Simulation summary

* SnPtTe4 (P-3m1): r2SCAN+rVV10 (remark: doubtful: it includes the strain energy of another functional's geometry) formation energy -0.29 eV/atom
* GeBiSb3Se7 (P3m1): PET-OMAD-S (machine-learned potential) (remark: doubtful: it includes the strain energy of another functional's geometry) formation energy -0.28 eV/atom
* Y3Sc4N7 (C2/m), C2/m ordering, 52% unlike pairs: PET-OMAD-S (machine-learned potential) formation energy -1.95 eV/atom
* CdGa2As2 (Cmmm): PET-OMAD-S (machine-learned potential) formation energy 0.10 eV/atom
* ScB5N6 (Amm2): DFT (LDA) (remark: doubtful: it includes the strain energy of another functional's geometry) formation energy -1.25 eV/atom
* Al6N5P (Cm): SevenNet-0 (machine-learned potential) formation energy -1.11 eV/atom
* Ta2NbC3 (Ima2): DFT (LDA) formation energy -0.11 eV/atom
* ordered Ta0.5Nb0.5P (R-3m): MACE-MPA-0 (machine-learned potential) formation energy -0.54 eV/atom
* NbW2Si6 (C222): MACE-MPA-0 (machine-learned potential) formation energy -0.39 eV/atom
* HfTa2VSi4 (Pmm2): PET-MAD-S 1.6 (machine-learned potential) (remark: doubtful: it relaxed to a cell whose proportions differ from the given one's by over 8%) formation energy -0.29 eV/atom
* TiCr2Ge6 (C222): DFT-PBE formation energy -0.07 eV/atom
* ZnAl2O4 spinel (Fd-3m): DFT-PBEsol formation energy -2.70 eV/atom [observed: formation enthalpy = -2067 kJ/mol (cubic)]
* AuAlI4 (R-3m): PBE+D3(BJ) formation energy -0.42 eV/atom
* Ti2Co3Al3 (P-4m2): DFT-r2SCAN (remark: doubtful: it includes the strain energy of another functional's geometry) formation energy -0.27 eV/atom
* PbSiP2 (P3m1): PBE+D3 formation energy 0.04 eV/atom
* BiFe2CoO6 (P21/c): PBE+U formation energy -1.40 eV/atom
* ordered Hg0.5Mg0.5Se (R3m): PET-OMat-S (machine-learned potential) formation energy -0.71 eV/atom
* ordered Mg0.5Zn0.5O (Ima2): MACE-MPA-0 (machine-learned potential) formation energy -2.16 eV/atom
* HfZr2TaTe8 (P2/m): PBE+D3(BJ) formation energy -0.71 eV/atom
* Sr2HfSnO6 (P4/mmm), P4/mmm starting geometry: DFT-r2SCAN (remark: doubtful: it includes the strain energy of another functional's geometry) formation energy -3.04 eV/atom
* Sr2HfNbO6 (P4/mmm): DFT (LDA) formation energy -3.42 eV/atom
* titanium monosilicide (Fm-3m): DFT (LDA) formation energy -0.51 eV/atom [observed: TiSi (Pnma): formation enthalpy = -164.6 kJ/mol (298 K)]
* Li4Ag2ZnSn (R3m): PBE+D3(BJ) (remark: doubtful: it includes the strain energy of another functional's geometry) formation energy -0.33 eV/atom
* Ta3Ir3Ge2Si (P-6): DFT-PBE (remark: doubtful: it includes the strain energy of another functional's geometry) formation energy -0.46 eV/atom
* Cu3GeSe4, sheet: MACE-MPA-0 (machine-learned potential) formation energy 0.04 eV/atom
* ordered Cd0.5Zn0.5Te (P-4m2): DFT-PBEsol formation energy -0.38 eV/atom
* HfSn2GeO8 (Pmmm): MACE-MPA-0 (machine-learned potential) formation energy -2.23 eV/atom
* RuTiSi4 (R-3m): rSCAN (remark: doubtful: it includes the strain energy of another functional's geometry) formation energy -0.33 eV/atom
* Tm8NiTl3 (P63mc): DFT-PBE formation energy -0.31 eV/atom
* lithium aluminum ditelluride (R-3m): SevenNet-l3i5 (machine-learned potential) formation energy -0.60 eV/atom
* ScGe2SbS5 (P3m1): rVV10 formation energy -0.83 eV/atom
* zirconium(IV) telluride (Pa-3): DFT-PBE (remark: doubtful: it includes the strain energy of another functional's geometry) formation energy -0.59 eV/atom [observed: ZrTe2 (P-3m1): formation enthalpy = -294.1 kJ/mol (powder, 298.15 K, fluorine combustion calorimetry)]